Calculated properties

Al2AsSb (space group R3m), (11-20) surface, 8.5 Å film | DFT-PBE | ionization potential: 5.05 eV
SnAg₂BaS₄(010) surface (space group I222), d_slab = 3.6 Å | DFT-r2SCAN | E_vac − E_CBM: 3.64 eV
β-germanium nitride(0001) surface, d_slab = 7.8 Å | DFT-PBE | E_vac − E_CBM: 5.31 eV
PtTiSi₂ (space group Pmn2₁) | DFT-PBEsol | density of states N(E) averaged over approximately E_F ± 0.2 eV: 0.427 states/eV per atom
InAl2N3 (space group Cm), neutral Al vacancy (site 2 of 4), 36-atom cell | DFT-PBE | total spin moment per cell: 3 μ_B | largest on-site spin moment: 0.471 μ_B
AgCuIn2S4 (space group I-4), (100) surface, 14.0 Å film | MACE-MPA-0 (machine-learned potential) | surface energy σ: 0.72 J m⁻²
LaYO3 (space group P3m1), (11-20) surface, 3.8 Å film | HSE06@PBE | ionization potential: 5.54 eV
CdCaS₂O₈ (space group Amm2) | HSE06@PBE | theoretical E_g^dir: 6.064 eV
Hf₃CN₂ (space group P2/m), H on the N site (site 1 of 3), sublattice concentration 1/8 | DFT-PBEsol | cell parameter a: 5.544 Å | cell length b: 3.207 Å | c lattice constant: 7.832 Å | mean distance between the dopant and its 6 nearest neighbours: 2.304 Å | ΔV/V (per-atom volumes): -0.158 %
Hf₂NP(112̄0) surface (space group R3̄m), d_slab = 5.1 Å | DFT-PBE | density of states N(E) averaged over approximately E_F ± 0.2 eV: 0.362 states/eV per atom
Cd₂LaCa(110) surface (space group Fm3̄m), d_slab = 8.1 Å | DFT-PBE | density of states N(E) averaged over approximately E_F ± 0.2 eV: 1.014 states/eV per atom
GaAl6As5Sb2 (space group Cm), neutral As-on-Sb antisite (next to 4 Al), 42-atom cell | DFT-PBEsol | average nearest-neighbor outward relaxation at the defect site: -0.143 Å | displacement d_max of the most displaced host atom: 0.144 Å
AlIn₂P₂As(112̄0) surface (space group P3m1), d_slab = 6.1 Å | DFT-PBEsol | E_vac − E_CBM: 4.80 eV
In₄TeSSe₂ (space group Cm) | HSE06+D3(BJ) | theoretical bandgap: 0.94 eV
Ga₂AlN₃ (space group Fmm2), freestanding sheet, layer count 1 | r²SCAN+rVV10 | ionization potential: 5.55 eV
GeBiSbTe4, B substituting for Ge in a sheet, 1 in 4 | DFT-PBE (remark: doubtful) | work function φ: 4.19 eV
1T-TaS2 (space group P-3m1), sheet, 3 layers | DFT (LDA) | work function φ: 5.38 eV; vs measured: TaS2 (P-3m1): work function = 5.2 eV
ordered W₀.₅Mo₀.₅Si₂(110) surface (space group Cmme), d_slab = 7.8 Å | DFT-PBEsol | surface energy σ: 2.78 J m⁻²
silver tetrafluoroaurate (AgAuF₄) (space group I4/mcm), O on the F site, O doping level: 12.5% | DFT-PBE | total spin moment per cell: 1 μ_B | largest on-site spin moment: 0.318 μ_B
WTiSi₄ (space group F222), neutral vacant Si site (next to 5 Si, 3 Ti and 2 W), 36-atom supercell, elemental reference states | PET-MAD-S 1.6 (machine-learned potential) | formation energy E_f: 1.30 eV
HgZn₃Cd₈S₂Se₁₀ (space group P1) | DFT-r2SCAN | effective mass of electrons: 0.10 mₑ
PbCdLi₂ (space group Fm3̄m), Al on the Cd site, sublattice concentration 1/8 | DFT-r2SCAN (remark: doubtful) | density of states N(E) averaged over approximately E_F ± 0.4 eV: 0.254 states/eV per atom
D022-Ga₃Ti(100) surface, d_slab = 3.8 Å | DFT-PBE | work function φ: 4.06 eV
WNbSi₄(100) surface (space group C2/m), d_slab = 8.0 Å | rSCAN | density of states N(E) averaged over approximately E_F ± 0.2 eV: 0.535 states/eV per atom